Relaxed structures from a DFT study of Ir on Cd's site in CdSe (P63mc)

They can include metastable forms and reference structures, such as a clean host or a free molecule. Learned potentials proposed many of the starting structures, and made any amorphous part.

A periodic cell (Cd47IrSe48, charge +2, atomic moments summing to 0.8 μB), relaxed in r2SCAN+rVV10:
96
Lattice="0 0 14.0861 12.9489 7.476 0 0 14.9521 0" pbc="T T T"
Cd 4.267 2.495 0.001
Cd 6.471 6.226 0.022
Cd 4.349 9.941 0.015
Cd 8.694 10.001 0.046
Cd 6.464 13.702 0.029
Cd 12.945 17.404 0.034
Cd 8.598 17.466 0.002
Cd 10.847 21.125 0.014
Cd 2.216 6.239 0.073
Cd 2.134 13.565 0.056
Cd 10.666 13.768 0.057
Se 0.007 2.579 2.33
Se 4.307 2.506 2.632
Se 8.617 17.459 2.643
Se 10.805 21.182 2.64
Se 2.18 6.242 2.688
Se 6.468 6.232 2.66
Se 4.324 9.969 2.655
Se 8.64 9.988 2.665
Se 2.143 13.696 2.67
Se 6.465 13.713 2.664
Se 10.743 13.736 2.675
Se 12.947 17.438 2.669
Cd 8.626 4.992 3.541
Cd 10.784 8.713 3.471
Cd 12.926 12.546 3.484
Cd 2.174 16.195 3.463
Cd 6.47 16.204 3.541
Cd 4.333 4.981 3.569
Cd 2.165 8.748 3.563
Cd 6.47 8.715 3.552
Cd 4.325 12.451 3.555
Cd 8.604 12.475 3.579
Cd 10.771 16.237 3.56
Cd 12.937 19.917 3.563
Se 2.135 1.259 6.102
Se 10.818 8.736 6.109
Se 12.944 12.452 6.118
Se 4.309 4.979 6.208
Se 8.641 4.996 6.181
Se 2.163 8.709 6.201
Se 6.488 8.727 6.192
Se 4.31 12.456 6.191
Se 8.635 12.459 6.215
Se 6.457 16.207 6.181
Se 10.783 16.189 6.197
Se 12.94 19.935 6.198
Cd 0.004 2.505 7.017
Cd 10.792 6.251 7.05
Cd 2.154 13.721 7.023
Cd 6.467 13.713 7.049
Cd 8.624 17.451 7.046
Cd 4.293 2.483 7.057
Cd 2.141 6.216 7.064
Cd 6.477 6.231 7.054
Cd 0 9.959 7.051
Cd 4.321 9.962 7.068
Cd 8.655 9.959 7.055
Cd 10.805 13.698 7.066
Se 0.022 2.515 9.67
Se 2.124 6.207 9.73
Se 6.468 6.225 9.7
Se 10.792 6.252 9.713
Se 0.006 9.95 9.694
Se 4.328 9.95 9.718
Se 8.667 9.944 9.723
Se 2.164 13.701 9.686
Se 6.473 13.704 9.695
Se 10.821 13.685 9.731
Se 4.285 17.422 9.723
Se 8.625 17.445 9.696
Cd 4.311 4.981 10.548
Cd 10.845 8.739 10.544
Cd 0 12.44 10.519
Cd 8.627 12.46 10.532
Cd 2.127 16.172 10.541
Cd 10.783 16.2 10.544
Cd 8.627 4.984 10.554
Cd 2.162 8.713 10.573
Cd 6.486 8.71 10.581
Cd 4.323 12.445 10.556
Cd 12.947 12.434 10.638
Cd 6.473 16.193 10.558
Se 4.301 4.968 13.201
Se 8.654 5.025 13.208
Se 2.16 8.694 13.226
Se 6.561 8.727 13.232
Se 0.002 12.403 13.172
Se 4.316 12.453 13.21
Se 8.621 12.45 13.188
Se 6.417 16.193 13.215
Se 10.772 16.204 13.201
Se 1.92 1.219 13.298
Se 11.078 8.809 13.301
Se 12.894 12.329 13.403
Ir 0.06 2.539 14.028

A periodic cell (Cd23IrSe24, charge +3), relaxed in HSE06:
48
Lattice="8.6326 0 -7.0431 -4.3163 7.476 -7.0431 4.3163 7.476 7.0431" pbc="T T T"
Cd 2.102 8.681 -10.556
Se 4.282 4.981 -7.913
Se 6.462 8.729 -7.947
Se 2.149 8.753 -7.936
Ir 8.61 2.501 -7.035
Cd 2.144 6.26 -7.005
Cd 6.372 6.257 -7.04
Cd 8.637 9.943 -7.003
Cd 4.315 9.995 -6.999
Cd 6.506 13.635 -7.015
Cd 4.263 2.558 -6.949
Se 8.637 2.496 -4.694
Se 2.144 6.25 -4.359
Se 6.466 6.25 -4.43
Se 0.021 9.989 -4.407
Se 4.326 9.995 -4.375
Se 8.645 9.959 -4.357
Se 6.487 13.718 -4.407
Se 4.306 2.51 -4.325
Se -2.158 6.224 -4.312
Cd 0.025 4.943 -3.599
Cd 4.317 5.029 -3.533
Cd 8.616 5.113 -3.525
Cd -2.062 8.714 -3.525
Cd 2.179 8.742 -3.508
Cd 6.472 8.739 -3.514
Cd 8.606 12.446 -3.507
Cd 0.045 12.453 -3.494
Cd 4.326 12.481 -3.502
Se 4.332 5.004 -0.893
Se 8.641 5.009 -0.904
Se 2.14 8.686 -0.866
Se 6.534 8.707 -0.87
Se 0.006 12.441 -0.861
Se 4.297 12.516 -0.86
Se 0.024 4.698 -0.772
Se 11.008 8.877 -0.769
Se 1.891 1.399 -0.74
Cd 4.336 9.972 -0.098
Cd 4.362 2.574 0.027
Cd 6.481 6.237 0.048
Cd 2.274 6.256 0.084
Cd 2.125 13.601 0.11
Se 4.32 9.975 2.576
Se 2.192 6.235 2.704
Se 6.487 6.253 2.69
Cd 2.196 8.76 3.444
Cd 6.427 8.743 3.454

A periodic cell (Cd23IrSe24, charge +2, net moment 1 μB), relaxed in HSE06:
48
Lattice="8.6326 0 -7.0431 -4.3163 7.476 -7.0431 4.3163 7.476 7.0431" pbc="T T T"
Se 2.146 8.735 -7.966
Se 6.441 8.752 -7.994
Se 4.277 4.973 -7.921
Cd 6.526 13.651 -7.059
Cd 4.349 2.532 -6.968
Cd 2.134 6.242 -7.015
Cd 6.328 6.31 -7.024
Cd 8.628 9.917 -7.018
Cd 4.3 10.001 -7.025
Se 8.622 2.566 -4.718
Se 2.112 6.232 -4.361
Se 6.428 6.266 -4.405
Se 8.656 9.944 -4.365
Se 0.011 9.959 -4.436
Se 4.32 9.976 -4.394
Se 6.487 13.71 -4.433
Se 4.302 2.497 -4.335
Se -2.151 6.205 -4.331
Cd 6.456 1.222 -3.564
Cd 8.598 5.076 -3.572
Cd -2.13 8.721 -3.595
Cd 0.006 4.947 -3.464
Cd 4.287 5.016 -3.519
Cd 2.169 8.726 -3.51
Cd 6.474 8.747 -3.493
Cd 0.029 12.428 -3.525
Cd 8.61 12.443 -3.523
Cd 4.327 12.468 -3.53
Se 4.293 4.972 -0.877
Se 8.648 5.011 -0.931
Se 2.156 8.677 -0.862
Se 6.559 8.709 -0.853
Se 0.012 12.402 -0.883
Se 4.318 12.464 -0.886
Se 1.934 1.216 -0.785
Se 11.062 8.845 -0.768
Se -0.075 4.825 -0.684
Ir 0.066 2.525 -0.055
Cd 4.353 9.948 -0.054
Cd 4.304 2.497 -0.021
Cd 6.469 6.21 0.004
Cd 2.21 6.233 0.09
Cd 2.15 13.554 0.081
Se 4.345 9.991 2.611
Se 6.48 6.22 2.651
Se 2.184 6.252 2.717
Cd 6.439 8.696 3.484
Cd 2.222 8.769 3.492

A periodic cell (Cd23IrSe24, charge +1, net moment 2 μB), relaxed in HSE06 with forces of up to 0.11 eV/Å left:
48
Lattice="8.6326 0 -7.0431 -4.3163 7.476 -7.0431 4.3163 7.476 7.0431" pbc="T T T"
Cd 4.299 4.996 -10.565
Se 2.139 8.748 -7.955
Se 4.254 4.979 -7.917
Se 6.449 8.714 -7.933
Cd 4.361 2.506 -7.014
Ir 8.617 2.475 -7.02
Cd 6.378 6.238 -7.027
Cd 2.118 6.254 -7.014
Cd 8.628 9.937 -7.044
Cd 4.304 9.995 -7.027
Se 8.747 2.559 -4.571
Se 4.32 2.472 -4.364
Se 2.116 6.222 -4.359
Se 6.455 6.234 -4.393
Se 0.039 9.966 -4.407
Se 4.328 9.986 -4.387
Se 8.632 9.979 -4.397
Se 6.498 13.757 -4.442
Se -2.141 6.214 -4.344
Cd 6.539 1.288 -3.565
Cd 2.137 1.239 -3.461
Cd -0.01 4.93 -3.46
Cd 4.298 4.985 -3.532
Cd 8.627 5.03 -3.515
Cd -2.101 8.72 -3.528
Cd 2.188 8.718 -3.498
Cd 6.482 8.727 -3.52
Cd 0.031 12.453 -3.527
Cd 4.344 12.494 -3.545
Se 4.279 4.959 -0.88
Se 8.651 5.026 -0.875
Se 2.149 8.648 -0.852
Se 6.541 8.704 -0.876
Se 10.981 8.866 -0.925
Se -0.003 12.43 -0.883
Se 4.304 12.464 -0.895
Se 1.952 1.239 -0.75
Se -0.115 4.78 -0.75
Cd 4.343 9.945 -0.063
Cd 4.269 2.474 -0.001
Cd 2.115 6.154 0.04
Cd 6.445 6.213 0.006
Cd 10.839 6.284 -0.043
Cd 2.144 13.622 0.059
Se 4.365 9.976 2.592
Se 2.175 6.236 2.676
Se 6.486 6.249 2.653
Cd 2.194 8.764 3.418

A periodic cell (Cd23IrSe24, net moment 3 μB), relaxed in HSE06:
48
Lattice="8.6326 0 -7.0431 -4.3163 7.476 -7.0431 4.3163 7.476 7.0431" pbc="T T T"
Cd 4.315 4.986 -10.567
Se 4.3 4.975 -7.917
Se 2.145 8.728 -7.933
Se 6.467 8.701 -7.934
Cd 6.489 6.191 -7.068
Cd 4.338 2.484 -7.021
Ir 8.615 2.482 -7.036
Cd 2.146 6.231 -7.039
Cd -2.183 6.264 -7.024
Cd 4.315 9.963 -7.034
Cd 8.625 9.953 -7.038
Se 8.637 2.493 -4.538
Se 4.312 2.486 -4.371
Se -2.144 6.229 -4.373
Se 2.151 6.232 -4.389
Se 6.481 6.231 -4.415
Se 0.009 9.972 -4.406
Se 4.325 9.975 -4.388
Se 8.649 9.963 -4.388
Se 6.481 13.712 -4.412
Cd 2.144 1.258 -3.475
Cd 6.505 1.258 -3.541
Cd 0.009 4.967 -3.486
Cd 4.322 4.992 -3.53
Cd 8.634 4.963 -3.547
Cd -2.168 8.741 -3.544
Cd 2.164 8.725 -3.513
Cd 6.487 8.718 -3.521
Cd 0.01 12.458 -3.519
Cd 4.325 12.475 -3.52
Se 4.312 4.987 -0.878
Se 8.637 4.982 -0.892
Se 2.146 8.688 -0.867
Se 6.493 8.718 -0.874
Se 0.001 12.45 -0.87
Se 4.288 12.478 -0.872
Se 2.025 1.319 -0.811
Se 0.004 4.829 -0.823
Se 10.896 8.791 -0.823
Cd 4.286 2.489 -0.015
Cd 2.136 6.191 0.022
Cd 6.473 6.222 0.007
Cd 10.797 6.251 -0.022
Cd 4.313 9.965 -0.023
Se 4.327 9.974 2.622
Se 2.163 6.245 2.672
Se 6.479 6.248 2.658
Cd 2.188 8.743 3.554

A periodic cell (Cd23IrSe24, charge -1, net moment 2 μB), relaxed in HSE06 with forces of up to 0.13 eV/Å left:
48
Lattice="8.6326 0 -7.0431 -4.3163 7.476 -7.0431 4.3163 7.476 7.0431" pbc="T T T"
Cd 4.309 4.995 -10.551
Cd 6.381 8.783 -10.603
Se 4.286 4.972 -7.9
Se 2.16 8.724 -7.93
Se 6.446 8.737 -7.935
Cd -0.044 9.924 -7.055
Cd 4.395 2.461 -7.031
Cd 2.138 6.226 -7.031
Cd 6.454 6.237 -7.047
Cd 4.306 9.98 -7.017
Cd 8.611 9.951 -7.018
Se 8.624 2.516 -4.635
Se 4.312 2.494 -4.369
Se -2.15 6.239 -4.353
Se 2.128 6.225 -4.373
Se 6.465 6.237 -4.38
Se -0.017 9.968 -4.393
Se 4.311 9.963 -4.366
Se 8.654 9.963 -4.363
Se 6.47 13.722 -4.394
Cd 6.544 1.296 -3.558
Cd 2.159 1.242 -3.475
Cd 8.62 4.909 -3.537
Cd 4.308 4.994 -3.505
Cd 2.133 8.719 -3.499
Cd 6.486 8.719 -3.492
Cd -0.015 12.458 -3.504
Cd 4.32 12.473 -3.512
Cd -0.016 4.974 -3.407
Cd 10.821 8.741 -3.391
Se 8.644 4.998 -0.872
Se -0.024 12.443 -0.852
Se 4.322 12.404 -0.864
Se 2.14 1.149 -0.838
Se -0.082 4.87 -0.768
Se 4.262 4.967 -0.848
Se 2.134 8.68 -0.848
Se 6.507 8.698 -0.843
Se 10.991 8.859 -0.76
Ir 0.198 2.49 -0.107
Cd 2.06 6.172 0.047
Cd 6.448 6.187 0
Cd 10.796 6.334 -0.021
Cd 4.317 9.911 0.019
Cd 2.163 13.634 0.042
Se 6.465 6.224 2.653
Se 2.141 6.257 2.702
Se 4.322 9.975 2.666

A periodic cell (Cd23IrSe24, charge -3), relaxed in HSE06 with forces of up to 0.17 eV/Å left:
48
Lattice="8.6326 0 -7.0431 -4.3163 7.476 -7.0431 4.3163 7.476 7.0431" pbc="T T T"
Cd 4.361 5.048 -10.537
Se 2.087 8.732 -8.225
Se 4.287 5.009 -7.886
Se 6.494 8.661 -7.862
Cd 4.199 9.91 -7.215
Cd 6.587 6.116 -7.052
Cd 2.121 6.35 -7.093
Cd 4.314 2.504 -6.981
Cd -2.172 6.336 -7.037
Cd 6.542 13.742 -7.012
Ir 8.141 2.162 -6.457
Se 0.165 9.969 -4.486
Se 4.347 9.973 -4.501
Se 2.15 6.237 -4.408
Se 6.5 6.256 -4.359
Se 8.692 10.009 -4.387
Se 6.484 13.68 -4.37
Cd 6.687 1.443 -4.29
Se 4.206 2.48 -4.334
Se 9.095 2.73 -4.296
Se -2.048 6.192 -4.346
Cd 6.505 8.77 -3.559
Cd 4.306 12.458 -3.551
Cd 4.323 4.982 -3.506
Cd 8.74 5.155 -3.46
Cd -1.931 8.683 -3.479
Cd 2.249 8.714 -3.502
Cd 2.113 1.257 -3.177
Cd 0.058 4.988 -3.163
Se 4.253 4.949 -0.851
Se 2.16 8.639 -0.856
Se 6.452 8.736 -0.903
Se 10.766 8.735 -0.866
Se 0.019 12.43 -0.915
Se 4.276 12.47 -0.889
Se 8.629 5.027 -0.81
Se 1.683 1.373 -0.566
Se -0.13 4.421 -0.558
Cd 4.156 2.31 -0.165
Cd 1.908 6.04 -0.061
Cd 6.404 6.232 0.008
Cd 0.018 9.953 0.002
Cd 4.29 9.972 0.029
Se 2.244 6.373 2.606
Se 6.482 6.303 2.67
Se 4.418 10.059 2.654
Cd 4.321 4.973 3.46
Cd 2.294 8.836 3.563

A periodic cell (Cd23IrSe24, charge -2, net moment 1 μB), relaxed in HSE06 with forces of up to 0.10 eV/Å left:
48
Lattice="8.6326 0 -7.0431 -4.3163 7.476 -7.0431 4.3163 7.476 7.0431" pbc="T T T"
Cd 4.341 5.062 -10.535
Se 2.1 8.719 -8.194
Se 4.263 4.996 -7.882
Se 6.486 8.634 -7.852
Cd -0.092 9.821 -7.155
Cd 4.209 9.882 -7.16
Cd 2.105 6.329 -7.074
Cd 4.306 2.486 -6.992
Cd 6.54 6.085 -7.034
Cd -2.189 6.333 -7.035
Ir 8.146 2.202 -6.493
Se 0.158 9.965 -4.453
Se 4.353 9.992 -4.464
Se -2.063 6.197 -4.35
Se 2.129 6.231 -4.389
Se 6.483 6.252 -4.363
Se 8.675 10.027 -4.389
Se 6.5 13.75 -4.383
Cd 6.711 1.507 -4.25
Se 4.225 2.49 -4.34
Se 9.122 2.752 -4.325
Cd 6.509 8.768 -3.555
Cd 4.34 12.499 -3.554
Cd 4.305 4.989 -3.51
Cd -1.94 8.681 -3.461
Cd 2.257 8.715 -3.489
Cd 0.014 12.44 -3.548
Cd 8.698 5.143 -3.429
Cd 0.035 4.926 -3.28
Cd 2.125 1.248 -3.247
Se 6.444 8.726 -0.9
Se 10.762 8.739 -0.896
Se 0.007 12.431 -0.883
Se 4.263 12.475 -0.887
Se 4.268 4.942 -0.849
Se 8.612 4.99 -0.792
Se 2.138 8.608 -0.844
Se -0.081 4.538 -0.658
Se 1.802 1.383 -0.641
Cd 1.991 6.027 0.021
Cd 6.409 6.233 0.015
Cd 10.819 6.262 0.01
Cd 0.003 9.943 0.006
Cd 4.273 9.961 -0.018
Se 4.403 10.012 2.617
Se 2.228 6.342 2.657
Se 6.48 6.287 2.672
Cd 2.258 8.833 3.535

A periodic cell (Cd23IrSe24, charge +1), relaxed in HSE06:
48
Lattice="8.6326 0 -7.0431 -4.3163 7.476 -7.0431 4.3163 7.476 7.0431" pbc="T T T"
Se 2.15 8.741 -8.001
Se 6.41 8.795 -8.027
Se 4.259 4.98 -7.91
Cd 4.431 2.526 -6.972
Cd 2.119 6.253 -7.02
Cd 6.282 6.378 -7.012
Cd 8.615 9.891 -7.015
Cd 4.28 10.032 -7.036
Se 8.651 2.572 -4.814
Se 0.009 9.951 -4.452
Se 2.092 6.231 -4.361
Se 6.405 6.278 -4.379
Se 8.668 9.935 -4.355
Se 4.317 9.972 -4.396
Se 6.49 13.711 -4.443
Se 4.297 2.493 -4.33
Se -2.151 6.196 -4.332
Cd -2.184 8.743 -3.655
Cd 6.509 1.257 -3.626
Cd 8.593 5.023 -3.621
Cd 4.267 5.012 -3.504
Cd 2.158 8.723 -3.502
Cd 6.477 8.755 -3.464
Cd 0.018 12.42 -3.53
Cd 8.613 12.442 -3.516
Cd 4.326 12.475 -3.542
Cd -0.012 4.971 -3.364
Se 8.663 5.038 -0.954
Se 4.253 4.946 -0.854
Se 0.004 12.368 -0.884
Se 4.344 12.406 -0.895
Se 1.973 1.063 -0.752
Se 2.169 8.67 -0.847
Se 6.592 8.709 -0.824
Se 11.136 8.894 -0.737
Se -0.19 4.937 -0.644
Ir 0.195 2.603 -0.169
Cd 4.247 2.425 -0.055
Cd 6.454 6.186 -0.023
Cd 10.869 6.246 -0.046
Cd 4.374 9.915 -0.01
Cd 2.133 6.203 0.091
Cd 2.173 13.48 0.08
Se 6.471 6.215 2.634
Se 2.179 6.271 2.729
Se 4.367 10.01 2.661
Cd 6.45 8.677 3.556
Cd 2.245 8.78 3.572

A periodic cell (Cd23IrSe24, charge -1), relaxed in HSE06:
48
Lattice="8.6326 0 -7.0431 -4.3163 7.476 -7.0431 4.3163 7.476 7.0431" pbc="T T T"
Cd 4.317 5.05 -10.562
Se 2.093 8.756 -7.986
Se 4.249 4.999 -7.909
Se 6.436 8.705 -7.871
Cd 4.399 2.486 -7.056
Cd -2.139 6.261 -7.057
Cd 4.253 9.991 -7.054
Cd 6.456 6.191 -7.038
Cd 2.101 6.267 -7.026
Ir 8.391 2.374 -6.753
Se 4.31 2.462 -4.384
Se 8.876 2.648 -4.414
Se -2.117 6.228 -4.373
Se 2.086 6.21 -4.356
Se 6.45 6.231 -4.366
Se 0.063 9.977 -4.41
Se 4.32 9.998 -4.392
Se 8.623 10.027 -4.422
Se 6.513 13.812 -4.448
Cd 6.633 1.398 -3.643
Cd 4.355 12.529 -3.577
Cd 4.282 4.969 -3.521
Cd -2.055 8.711 -3.466
Cd 2.187 8.709 -3.489
Cd 6.489 8.736 -3.542
Cd 8.642 5.082 -3.426
Cd 2.126 1.252 -3.324
Cd -0.054 4.912 -3.34
Se 10.937 8.87 -1.023
Se 4.235 4.938 -0.862
Se 6.519 8.712 -0.894
Se 4.302 12.446 -0.922
Se 0.004 12.459 -0.892
Se 8.639 5.058 -0.79
Se 2.123 8.617 -0.841
Se 1.808 1.294 -0.681
Se -0.183 4.644 -0.687
Cd 10.857 6.386 -0.073
Cd 4.32 9.933 -0.069
Cd 4.143 2.391 -0.033
Cd 1.967 6.056 -0.007
Cd 6.389 6.223 0.007
Cd -0.016 9.969 -0.029
Se 2.164 6.261 2.636
Se 4.393 9.995 2.579
Se 6.475 6.283 2.659
Cd 2.203 8.79 3.377
Cd 4.327 4.997 3.506

A periodic cell (Cd23IrSe24, charge -1, net moment 2 μB), relaxed in HSE06:
48
Lattice="8.6326 0 -7.0431 -4.3163 7.476 -7.0431 4.3163 7.476 7.0431" pbc="T T T"
Cd 4.325 5.048 -10.56
Se 4.272 4.987 -7.907
Se 2.086 8.738 -7.947
Se 6.453 8.666 -7.862
Cd -2.185 6.321 -7.061
Cd 4.261 9.957 -7.055
Cd 8.614 9.968 -7.069
Cd 6.513 6.135 -7.048
Cd 2.112 6.251 -7.027
Ir 8.339 2.323 -6.726
Se 4.324 2.473 -4.393
Se -2.113 6.235 -4.387
Se 2.118 6.223 -4.368
Se 6.466 6.236 -4.382
Se 0.046 9.974 -4.406
Se 4.328 10.006 -4.393
Se 8.629 10.027 -4.421
Se 6.509 13.793 -4.427
Se 8.809 2.617 -4.33
Cd 6.614 1.373 -3.599
Cd 4.35 12.534 -3.568
Cd 4.298 4.97 -3.524
Cd -2.077 8.712 -3.467
Cd 2.19 8.72 -3.5
Cd 6.494 8.74 -3.546
Cd 2.145 1.277 -3.364
Cd -0.023 4.936 -3.372
Cd 8.651 5.081 -3.436
Se 10.842 8.786 -1.006
Se 4.268 4.963 -0.868
Se 2.128 8.649 -0.852
Se 6.476 8.729 -0.897
Se -0.008 12.464 -0.887
Se 4.269 12.49 -0.907
Se -0.076 4.65 -0.75
Se 8.622 5.014 -0.796
Se 1.851 1.369 -0.739
Cd 10.82 6.342 -0.051
Cd 4.3 9.968 -0.059
Cd 4.162 2.428 -0.032
Cd 2.003 6.088 -0.027
Cd 6.406 6.237 0.007
Cd 8.689 9.942 -0.016
Se 2.17 6.261 2.623
Se 4.378 10 2.58
Se 6.472 6.289 2.661
Cd 2.201 8.782 3.404
Cd 4.323 4.996 3.506

A periodic cell (Cd23IrSe24, charge +3), relaxed in DD-RSH-CAM:
48
Lattice="8.6326 0 -7.0431 -4.3163 7.476 -7.0431 4.3163 7.476 7.0431" pbc="T T T"
Cd 2.093 8.673 -10.558
Se 6.459 8.73 -7.952
Se 4.277 4.984 -7.913
Se 2.152 8.753 -7.939
Ir 8.612 2.5 -7.036
Cd 2.141 6.262 -7.005
Cd 6.361 6.265 -7.039
Cd 8.632 9.94 -7.003
Cd 4.316 9.993 -7
Cd 6.502 13.62 -7.014
Cd 4.248 2.568 -6.939
Se 8.636 2.499 -4.7
Se 2.146 6.255 -4.359
Se 6.463 6.253 -4.43
Se 0.027 9.992 -4.408
Se 4.327 9.994 -4.374
Se 8.643 9.959 -4.358
Se 6.487 13.712 -4.407
Se 4.305 2.516 -4.317
Se -2.159 6.221 -4.306
Cd 0.03 4.943 -3.61
Cd 4.316 5.035 -3.53
Cd 8.614 5.117 -3.528
Cd -2.051 8.71 -3.529
Cd 2.182 8.744 -3.506
Cd 6.472 8.738 -3.513
Cd 8.606 12.442 -3.507
Cd 0.049 12.455 -3.493
Cd 4.328 12.477 -3.5
Se 4.334 5.008 -0.89
Se 8.639 5.004 -0.908
Se 2.135 8.684 -0.864
Se 6.534 8.707 -0.87
Se 0.006 12.437 -0.86
Se 4.295 12.519 -0.858
Se 0.022 4.695 -0.768
Se 11.012 8.881 -0.765
Se 1.889 1.395 -0.739
Cd 4.332 9.972 -0.106
Cd 4.378 2.581 0.029
Cd 6.487 6.236 0.047
Cd 2.281 6.26 0.095
Cd 2.121 13.591 0.118
Se 4.321 9.975 2.567
Se 2.196 6.235 2.714
Se 6.49 6.251 2.69
Cd 6.426 8.742 3.444
Cd 2.197 8.762 3.432

A periodic cell (Cd23IrSe24, charge +2, net moment 1 μB), relaxed in DD-RSH-CAM:
48
Lattice="8.6326 0 -7.0431 -4.3163 7.476 -7.0431 4.3163 7.476 7.0431" pbc="T T T"
Se 2.146 8.737 -7.969
Se 6.44 8.753 -7.999
Se 4.277 4.973 -7.922
Cd 6.528 13.654 -7.059
Cd 4.352 2.533 -6.966
Cd 2.135 6.244 -7.015
Cd 6.326 6.312 -7.024
Cd 8.627 9.918 -7.018
Cd 4.3 10.001 -7.025
Se 8.62 2.564 -4.736
Se 2.11 6.232 -4.361
Se 6.428 6.265 -4.406
Se 8.658 9.943 -4.364
Se 0.01 9.958 -4.438
Se 4.32 9.976 -4.393
Se 6.487 13.71 -4.434
Se 4.301 2.496 -4.333
Se -2.15 6.205 -4.328
Cd 6.458 1.223 -3.567
Cd 8.598 5.073 -3.577
Cd -2.133 8.723 -3.601
Cd 0.005 4.946 -3.459
Cd 4.286 5.016 -3.519
Cd 2.168 8.726 -3.51
Cd 6.474 8.746 -3.492
Cd 0.029 12.427 -3.525
Cd 8.61 12.442 -3.524
Cd 4.327 12.468 -3.53
Se 4.292 4.972 -0.876
Se 8.651 5.011 -0.935
Se 2.155 8.674 -0.86
Se 6.563 8.71 -0.85
Se 0.012 12.402 -0.883
Se 4.318 12.465 -0.885
Se 1.928 1.209 -0.78
Se 11.077 8.855 -0.76
Se -0.083 4.822 -0.676
Ir 0.073 2.528 -0.059
Cd 4.353 9.948 -0.054
Cd 4.3 2.494 -0.023
Cd 6.47 6.209 0.003
Cd 2.207 6.229 0.091
Cd 2.149 13.552 0.084
Se 4.345 9.992 2.611
Se 6.48 6.222 2.651
Se 2.184 6.253 2.72
Cd 6.438 8.696 3.488
Cd 2.225 8.77 3.497

A periodic cell (Cd23IrSe24, charge +1, net moment 2 μB), relaxed in DD-RSH-CAM:
48
Lattice="8.6326 0 -7.0431 -4.3163 7.476 -7.0431 4.3163 7.476 7.0431" pbc="T T T"
Cd 4.299 4.995 -10.564
Se 2.135 8.748 -7.955
Se 4.249 4.98 -7.915
Se 6.444 8.711 -7.938
Cd 4.362 2.509 -7.014
Ir 8.621 2.476 -7.023
Cd 6.365 6.241 -7.019
Cd 2.112 6.254 -7.014
Cd 8.623 9.933 -7.046
Cd 4.301 9.996 -7.028
Se 8.757 2.571 -4.58
Se 4.323 2.474 -4.363
Se 2.116 6.222 -4.358
Se 6.451 6.235 -4.386
Se 0.042 9.968 -4.407
Se 4.329 9.987 -4.385
Se 8.638 9.979 -4.398
Se 6.501 13.76 -4.442
Se -2.138 6.211 -4.339
Cd 6.545 1.292 -3.569
Cd 2.138 1.239 -3.465
Cd -0.008 4.926 -3.458
Cd 4.295 4.984 -3.527
Cd 8.628 5.04 -3.519
Cd -2.095 8.718 -3.536
Cd 2.188 8.719 -3.497
Cd 6.486 8.73 -3.52
Cd 0.032 12.454 -3.527
Cd 4.346 12.497 -3.546
Se 4.276 4.956 -0.875
Se 8.652 5.027 -0.877
Se 6.543 8.706 -0.875
Se 10.997 8.874 -0.93
Se -0.004 12.425 -0.883
Se 4.3 12.461 -0.894
Se 2.147 8.646 -0.849
Se 1.943 1.225 -0.748
Se -0.131 4.776 -0.739
Cd 4.343 9.942 -0.064
Cd 4.261 2.471 0.001
Cd 2.112 6.148 0.041
Cd 6.443 6.213 0.004
Cd 10.843 6.284 -0.044
Cd 2.139 13.609 0.065
Se 4.37 9.978 2.592
Se 2.177 6.24 2.675
Se 6.485 6.249 2.653
Cd 2.204 8.766 3.408

A periodic cell (Cd23IrSe24, net moment 3 μB), relaxed in DD-RSH-CAM:
48
Lattice="8.6326 0 -7.0431 -4.3163 7.476 -7.0431 4.3163 7.476 7.0431" pbc="T T T"
Cd 4.318 4.986 -10.567
Se 4.298 4.975 -7.916
Se 2.142 8.728 -7.93
Se 6.465 8.702 -7.933
Cd 6.481 6.194 -7.064
Cd 4.336 2.485 -7.024
Ir 8.62 2.484 -7.037
Cd 2.143 6.231 -7.04
Cd -2.183 6.253 -7.023
Cd 4.312 9.961 -7.034
Cd 8.624 9.951 -7.04
Se 8.638 2.496 -4.514
Se 4.313 2.489 -4.373
Se -2.141 6.229 -4.373
Se 2.154 6.232 -4.389
Se 6.48 6.233 -4.411
Se 0.01 9.974 -4.404
Se 4.326 9.975 -4.387
Se 8.65 9.965 -4.389
Se 6.482 13.712 -4.409
Cd 2.145 1.259 -3.483
Cd 6.502 1.257 -3.541
Cd 0.012 4.966 -3.49
Cd 4.324 4.993 -3.527
Cd 8.635 4.969 -3.544
Cd -2.164 8.74 -3.544
Cd 2.164 8.725 -3.516
Cd 6.489 8.72 -3.522
Cd 0.012 12.461 -3.519
Cd 4.325 12.475 -3.52
Se 4.314 4.986 -0.876
Se 8.636 4.981 -0.888
Se 2.146 8.688 -0.869
Se 6.49 8.72 -0.873
Se -0.001 12.447 -0.87
Se 4.289 12.473 -0.871
Se 2.044 1.3 -0.822
Se -0.001 4.856 -0.829
Se 10.881 8.78 -0.829
Cd 4.284 2.49 -0.013
Cd 2.139 6.191 0.021
Cd 6.474 6.224 0.006
Cd 10.797 6.247 -0.019
Cd 4.31 9.962 -0.023
Se 4.326 9.973 2.623
Se 2.165 6.244 2.67
Se 6.48 6.248 2.656
Cd 2.187 8.742 3.55
